DFT results

[r2SCAN] hexagonal Ba12Br5F19 (#189): ΔHf = -3.9 eV atom⁻¹
[r2SCAN+U+rVV10] rhombohedral Cr18Si5O33(CH3)5(BO3) (#146): energy of exfoliation = 6.2 meV/Å²
[r2SCAN] monoclinic V2YSmO6 (#11): mean atomic volume = 11 Å³/atom
[rev-vdW-DF2] trigonal SbTe (#164): ΔHf = -0.1 eV atom⁻¹
[HSE06] tetragonal HfSc2HgS6 (#141): computed minimum direct band gap = 1.47 eV, computed band-gap energy (incl. SOC) = 1.44 eV
[the study of doping limits (r2SCAN, against HSE06's band edges)] orthorhombic cadmium orthosilicate (#62): Fermi-level limit for hole doping, measured upward from the top of the valence band = 0.84 eV, CBM energy minus n-type Fermi-level pinning energy = -0.59 eV
[DD-r2SCANH with spin-orbit coupling] monoclinic PbNa2S2 (#15): lowest direct band-to-band transition energy minus band gap in DD-r2SCANH = 0.29 eV
[r2SCAN] LaPbGe (Cmcm), (151) surface: surface formation energy = 0.6 J m-2
[r2SCAN+rVV10] tetragonal FeNiAg2Se4 (#82): largest local moment = 3.34 μ_B, spontaneous magnetization = 0.13 T, magnitude of the spin polarisation of the Fermi-level density of states = 83 %
[r2SCAN+rVV10] PbTiSnO6 (Pca21): ΔHf = -2.1 eV atom⁻¹
[r2SCAN] Ti2GeO6 (P42/mnm), neutral O vacancy, O-rich: energy of formation = 4.4 eV
[r2SCAN] monoclinic B4O3N2 (#8): mean atomic volume = 10 Å³/atom
[r2SCAN] monoclinic AuAgSe(110) slab (#12): surface formation energy = 0.4 J m-2
[r2SCAN] triclinic N4H16KMgZn6In2F21 (#1): ΔHf = -1.9 eV atom⁻¹
[r2SCAN+rVV10] hexagonal Ti5KO4 (#186): mean atomic volume = 12 Å³/atom
[r2SCAN] cubic SFMO(110) slab: electron work function = 4.0 eV
[r2SCAN] ReO3-type aluminum fluoride: theoretical density = 3.00 g cm⁻³, cohesive energy (E_coh) = 5.42 eV atom⁻¹ [experiment: AlF3 (R-3c): density = 3.07 g/cm³ (288 to 298 K), cohesive energy = 2067.5 kJ/mol (298.15 K, enthalpy of atomisation at 298 K)]
[SCAN] YAG garnet: theoretical density = 4.58 g cm⁻³ [experiment: density = 4.55 g/cm³ (YAG)]
[r2SCAN+U] rhombohedral TaScNiMgO6 (#146): mean atomic volume = 11 Å³/atom
[r2SCAN] trigonal InTi2O (#164): total magnetic moment per atom = 0.0 μB/atom
[the study of a defect (r2SCAN, against HSE06's band edges)] hexagonal GaInS3 (#169), gallium-site zinc: defect formation energy at mid-gap under the most favorable growth conditions = 0.72 eV
[r2SCAN] trigonal zinc titanium nitride(11-20) slab (#156): surface formation energy = 1.4 J m-2
[HSE06] CsTi2O4F (Pna21): ΔHf = -3.0 eV atom⁻¹
[r2SCAN] Ti4Zn2O (Fd-3m): ΔHf = -1.0 eV atom⁻¹
[r2SCAN] hexagonal TaYN2 (#194): G = 175 GPa, elastic modulus (E) = 429 GPa
[r2SCAN+rVV10] monoclinic bismuth triborate (#5): ΔHf = -2.3 eV atom⁻¹
[r2SCAN] tetragonal TaTi4N4 (#87): ΔHf = -1.7 eV atom⁻¹
[HSE06] PbZrO4 (P2/c): computed minimum direct band gap = 3.45 eV, computed band-gap energy (incl. SOC) = 3.31 eV
[r2SCAN] triclinic V11Sc3C12 (#2): theoretical density = 5.15 g cm⁻³, ΔE vs. competing phases = 29 meV per atom, cohesive energy (E_coh) = 6.59 eV atom⁻¹, electronic DOS g(EF) = 0.32 per eV per atom
[r2SCAN+rVV10] orthorhombic potassium thioantimonate: mean atomic volume = 28 Å³/atom [experiment: volume = 29.12 Å³/atom (diffraction)]
[HSE06] tetragonal Al2Ga2TcRe3Si4 (#99): computed minimum direct band gap = 1.48 eV, computed band-gap energy (incl. SOC) = 0.73 eV
[r2SCAN+rVV10] trigonal Cd12Mg5Sr7As16 (#164): theoretical density = 5.48 g cm⁻³, ΔE vs. competing phases = 17 meV per atom, cohesive energy (E_coh) = 3.00 eV atom⁻¹